First-principles data

Formula  Symmetry  System  Theory  Remark  Highest optical phonon frequency at Γ [cm-1]  observed
SrNa2O2  P-3m1  -  DFT (PBEsol)  without LO-TO splitting  391  -
Al3CoIr2Ti3  P-62m  -  DFT (PBEsol)  without LO-TO splitting  386  -
ordered CuIn0.5Ga0.5  P4/mmm  cell parameters taken from Ir2InGa  r2SCAN meta-GGA  without LO-TO splitting  167  -
Zn3Mg2SSe4  R3m  -  PBE0  without LO-TO splitting  338  -
HfGe  Pnma  -  HSE06 hybrid DFT  without LO-TO splitting  249  -
Zn4FeMn  P4/mmm  under uniaxial strain of +0.8% in the [100] direction  PET-OMat-S (machine-learned potential)  without LO-TO splitting  230  -
WTaAl2  Cmmm  -  PET-OMAD-S (machine-learned potential)  without LO-TO splitting  343  -
BiIn2Au2Sb  P-4m2  (001) in-plane biaxial strain of +1%  DFT (PBEsol)  without LO-TO splitting  130  -
In6Ni  P4/mmm  -  SevenNet-0 (machine-learned potential)  without LO-TO splitting  147  -
RuV3  Pm-3n  -  r2SCAN meta-GGA  without LO-TO splitting  351  -
ZnCoRuTa  F-43m  -  DFT-LDA  without LO-TO splitting  241  -
HfSeH2  R3m  -  DFT-LDA  without LO-TO splitting  1427  -
GeTi3C3Sn  Amm2  -  DFT (PBEsol)  without LO-TO splitting  608  -
ZnIrMo2  P4/mmm  -  DFT (PBEsol)  without LO-TO splitting  241  -
Ga5Hf  Cmmm  -  HSE06 hybrid DFT  without LO-TO splitting  211  -
TiNbN  P4/nmm  -  DFT (PBEsol)  without LO-TO splitting  610  -
Zn7CdS4Se4  P3m1  -  Stillinger-Weber (force field)  without LO-TO splitting  454  -
Y6C3Se2S  C2/m  -  r2SCAN meta-GGA  without LO-TO splitting  462  -
GaLiS2  I-42d  -  r2SCAN meta-GGA  without LO-TO splitting  380  -
8H-ZnS  P6_3mc  -  MACE-MPA-0 (machine-learned potential)  without LO-TO splitting  315  ZnS (F-43m): highest zone-centre phonon = 278 cm⁻¹ (at 16 K, by Raman scattering)
AlBa2AsO6  Fm-3m  -  r2SCAN meta-GGA  without LO-TO splitting  670  -
CuAuCaSr  Amm2  -  DFT (PBEsol)  without LO-TO splitting  172  -
In2GeBr2I2  C2/m  -  SevenNet-l3i5 (machine-learned potential)  without LO-TO splitting  138  -
RuZr2N3  P-3m1  -  PET-OMat-S (machine-learned potential)  without LO-TO splitting  530  -